| compound | space group | case | theory | remark | result | experiment |
|---|---|---|---|---|---|---|
| Hf$_{5}$W$_{4}$ | P$\bar{3}$m1 | - | PET-OMat-S (machine-learned potential) | - | elastic constant C44 34.21 GPa; Poisson's ratio (Hill average) 0.367; longitudinal speed of sound in a polycrystal 3.588 km/s; transverse speed of sound in a polycrystal 1.642 km/s; elastic Debye temperature 205.9 K | - |
| ordered FeCoSi$_{0.25}$Ge$_{0.75}$ | Cc | - | DFT-HSE06 | doubtful: it includes the strain energy of another functional's geometry | energy of formation -0.04 eV/atom | - |
| Al$_{2}$B$_{2}$PAs$_{3}$ | Cm | - | DFT-PBEsol | - | mean electron mass 0.28 m_e | - |
| VRh7 | P-6m2 | - | DFT-r2SCAN | - | density of states within about 0.2 eV of the Fermi level 1.144 states/eV per atom; shear modulus (Hill average) 120.9 GPa; Young's modulus (Hill average) 317.0 GPa; elastic constant C11 469.2 GPa; elastic constant C12 181.2 GPa; elastic constant C13 177.0 GPa | - |
| HfTi$_{3}$CN$_{2}$ | P1 | [100] axis strained uniaxially by -0.8% | DFT-r2SCAN | - | lattice constant a 5.833 Å; lattice constant b 5.945 Å; lattice constant c 6.101 Å; density 7.387 g/cm³; mean distance to the nearest neighbour 2.096 Å; shortest distance from C to its first shell of neighbours 2.081 Å | - |
| PdCuGa$_{2}$ | P4/mmm | - | DFT-HSE06 | - | density of states within about 0.2 eV of the Fermi level 0.227 states/eV per atom; mean Fermi velocity 10.99 10⁵ m/s | - |
| Ca2MgO3 | Immm | - | DFT-PBEsol | - | volume 12.2 Å³/atom | - |
| CdCr$_{2}$VO$_{6}$ | R3 | R3 configuration, 12% heteroatomic pairs | DFT-PBEsol | - | energy of formation -1.88 eV/atom | - |
| Ba$_{2}$HfSe$_{4}$ | P2$_{1}$/m | applied [100]–[010] shear of +1.12% | DFT-r2SCAN | - | mean electron mass 0.65 m_e | - |
| monoclinic tetrathiafulvalene (C$_{6}$H$_{4}$S$_{4}$) | - | - | rVV10 | - | volume 13.6 Å³/atom | volume 14.38 Å³/atom (290 K, diffraction) |
| Cr3Si-type trimolybdenum silicide | - | (001) plane strained biaxially by -1.5% | DFT-PBEsol | - | energy relative to the unstrained cell 12.17 meV/atom; mean in-plane stress, positive in tension -9.058 GPa | - |
| Zr$_{3}$ScS$_{4}$ | Pm$\bar{3}$m | - | DFT-PBEsol | - | density of states within about 0.4 eV of the Fermi level 0.643 states/eV per atom | - |